r²SCAN gives Al4Co2Sc3 [P-6] (FM) a lattice constant a of 7.265 Å, a lattice constant c of 3.239 Å, a density of 4.045 g/cm³ and a mean distance to the nearest neighbour of 2.549 Å.
r²SCAN gives Zr6C3N2 [C2/m] a lattice constant a of 5.738 Å, a lattice constant b of 9.915 Å, a lattice constant c of 5.702 Å, a density of 6.646 g/cm³, a mean distance to the nearest neighbour of 2.248 Å and a β of the conventional cell of 109.6 °.
r²SCAN predicts that CuNb6AsP [P-6] has a lattice constant a of 6.998 Å, a lattice constant c of 3.498 Å, a density of 8.135 g/cm³, a mean distance to the nearest neighbour of 2.565 Å, a shortest distance from Cu to its first shell of neighbours of 2.515 Å and a longest distance from Cu to its first shell of neighbours of 2.515 Å.
r²SCAN gives SnTiZrPb3O9 [Cm] a lattice constant a of 10.15 Å, a lattice constant b of 5.729 Å, a lattice constant c of 7.086 Å, a density of 8.253 g/cm³, a mean distance to the nearest neighbour of 2.070 Å and a β of the conventional cell of 91.62 °.
r²SCAN gives Al4Co2TaTi [Pmm2] (under biaxial strain of +0.75% in the (010) plane) a lattice constant a of 2.909 Å, a lattice constant b of 4.296 Å, a lattice constant c of 9.035 Å, a density of 6.686 g/cm³, a mean distance to the nearest neighbour of 2.512 Å and a shortest distance from Al to its first shell of neighbours of 2.427 Å.
r²SCAN predicts that Sn2NiCu2Ag3 [R3m] (under 12 GPa pressure) has a lattice constant a of 4.371 Å, a lattice constant c of 21.64 Å, a density of 10.39 g/cm³, a mean distance to the nearest neighbour of 2.580 Å, a shortest distance from Cu to its first shell of neighbours of 2.519 Å and a longest distance from Cu to its first shell of neighbours of 3.162 Å.
HSE06+D3 predicts that SiH3F2NOS [P-1] (under 0.5 GPa pressure) has a lattice constant a of 5.413 Å, a lattice constant b of 6.777 Å, a lattice constant c of 7.239 Å, a density of 1.840 g/cm³, a mean distance to the nearest neighbour of 1.471 Å and a mean distance from the Si site to its 3 nearest neighbours of 1.474 Å.
HSE06+D3 gives Sc6SnTe10 [R-3m] (under biaxial strain of +3% in the (0001) plane) a lattice constant a of 4.287 Å, a lattice constant c of 101.8 Å, a density of 5.119 g/cm³, a mean distance to the nearest neighbour of 2.929 Å, a shortest distance from Sn to its first shell of neighbours of 3.134 Å and a longest distance from Sn to its first shell of neighbours of 3.134 Å.
HSE gives BeCd5Te6 [P3m1] a lattice constant a of 4.524 Å, a lattice constant c of 22.51 Å, a density of 5.564 g/cm³ and a mean distance to the nearest neighbour of 2.743 Å.
r2SCAN+D3(BJ) predicts that C6H12N2S4 [P-1] (at 1 GPa) has a lattice constant a of 5.614 Å, a lattice constant b of 6.417 Å, a lattice constant c of 7.407 Å, a density of 1.679 g/cm³, a mean distance to the nearest neighbour of 1.203 Å and a shortest distance from H to its first shell of neighbours of 1.030 Å.
r²SCAN gives ScYGe2O7 [C2] a lattice constant a of 6.829 Å, a lattice constant b of 8.845 Å, a lattice constant c of 4.895 Å, a density of 4.484 g/cm³, a mean distance to the nearest neighbour of 1.825 Å and a β of the conventional cell of 101.5 °.
GGA-PBEsol gives Ce2MnRuSi2 [P-4m2] a lattice constant a of 4.142 Å, a lattice constant c of 6.523 Å, a density of 7.307 g/cm³ and a mean distance to the nearest neighbour of 2.572 Å.
r²SCAN predicts that RhCaSe3 [Cmcm] (under biaxial strain of +1% in the (001) plane) has a lattice constant a of 3.814 Å, a lattice constant b of 11.78 Å, a lattice constant c of 9.454 Å, a density of 5.939 g/cm³, a mean distance to the nearest neighbour of 2.608 Å and a shortest distance from Rh to its first shell of neighbours of 2.491 Å.
r²SCAN predicts that La2CoAg [P21/m] (+1.5% uniaxial strain along [010]) has a lattice constant a of 5.815 Å, a lattice constant b of 4.614 Å, a lattice constant c of 8.073 Å, a density of 7.264 g/cm³, a mean distance to the nearest neighbour of 2.715 Å and a shortest distance from La to its first shell of neighbours of 2.552 Å.
r²SCAN predicts that PtCoO2 [R-3m] has a lattice constant a of 2.826 Å, a lattice constant c of 17.83 Å, a density of 11.56 g/cm³, a mean distance to the nearest neighbour of 1.924 Å, a shortest distance from O to its first shell of neighbours of 1.898 Å and a longest distance from O to its first shell of neighbours of 2.001 Å. In the lab, it shows a = 2.823, c = 17.808 Å (delafossite, hexagonal setting, powder XRD).
r²SCAN gives Al2CaAs2 [R-3m] a lattice constant a of 3.976 Å, a lattice constant c of 25.51 Å, a density of 3.478 g/cm³ and a mean distance to the nearest neighbour of 2.615 Å.
r²SCAN predicts that Cu2Ag [Cmcm] has a lattice constant a of 8.604 Å, a lattice constant b of 4.384 Å, a lattice constant c of 4.285 Å, a density of 9.656 g/cm³, a mean distance to the nearest neighbour of 2.532 Å and a shortest distance from Cu to its first shell of neighbours of 2.488 Å.
r²SCAN predicts that MoBaSe3 [P6_3/mmc] (under 2 GPa pressure) has a lattice constant a of 6.987 Å, a lattice constant c of 5.978 Å, a density of 6.178 g/cm³, a mean distance to the nearest neighbour of 2.748 Å, a shortest distance from Se to its first shell of neighbours of 2.561 Å and a longest distance from Se to its first shell of neighbours of 2.561 Å.
r²SCAN gives GaCu6Sb [Pmm2] (under 5 GPa pressure) a lattice constant a of 4.175 Å, a lattice constant b of 5.401 Å, a lattice constant c of 4.555 Å, a density of 9.258 g/cm³, a mean distance to the nearest neighbour of 2.553 Å and a shortest distance from Ga to its first shell of neighbours of 2.554 Å.
r²SCAN predicts that a sheet of SnS2 has a lattice constant a of 3.669 Å, a mean distance to the nearest neighbour of 2.574 Å and a height between the outermost atoms of 2.925 Å.
r²SCAN gives SrIn2O4 (strontium indium oxide) [Ama2] (under biaxial strain of -0.75% in the (001) plane) a lattice constant a of 8.881 Å, a lattice constant b of 9.316 Å, a lattice constant c of 5.897 Å, a density of 5.191 g/cm³, a mean distance to the nearest neighbour of 2.095 Å and a shortest distance from In to its first shell of neighbours of 2.027 Å.
r²SCAN predicts that Pt2Ni2Rh [C2/m] has a lattice constant a of 8.335 Å, a lattice constant b of 3.783 Å, a lattice constant c of 5.876 Å, a density of 15.16 g/cm³, a mean distance to the nearest neighbour of 2.613 Å and a β of the conventional cell of 133.8 °.
GGA-PBEsol predicts that MnFe3Co2Ni2 [Amm2] (at 15 GPa) has a lattice constant a of 2.409 Å, a lattice constant b of 9.636 Å, a lattice constant c of 6.871 Å, a density of 9.531 g/cm³, a mean distance to the nearest neighbour of 2.380 Å and a shortest distance from Fe to its first shell of neighbours of 2.400 Å.
r2SCAN+D3(BJ) predicts that orthorhombic diantimony trisulfide (uniaxial strain ∥ [001]: -0.75%) has a lattice constant a of 11.46 Å, a lattice constant b of 3.841 Å, a lattice constant c of 11.07 Å, a density of 4.630 g/cm³, a mean distance to the nearest neighbour of 2.509 Å and a shortest distance from Sb to its first shell of neighbours of 2.469 Å. Experimentally, Sb2S3 (Pnma) has a = 11.282, b = 3.83, c = 11.225 Å (diffraction, on the paper's own axes). Experimentally, unstrained Sb2S3 (orthorhombic, Pnma) has a density of 4.61 g/cm³ (single crystal, 293 K).